Computed values

Formula, Symmetry, System, experiment, Method, Remark, Result
Gd3TiO, P-4m2, -, -, MACE-MPA-0 (machine-learned potential), -, ΔE_f -1.06 eV per atom
B2 MnPd, Pm-3m, -1.2% biaxial strain in the (001) plane, unstrained MnPd (Pm-3m): volume = 15.63 Å³/atom (diffraction), WC, not the ground state, atomic volume 14.6 A^3/atom
WC-type NbN, P-6m2, -, -, PBEsol+DMFT, -, largest long-lived d-shell local moment in the paramagnetic state 0.000 μ_B; maximum equal-time d-shell moment 1.567 μ_B
Heusler FeCo2In, -, -, -, BEEF-vdW, -, compression modulus 150 GPa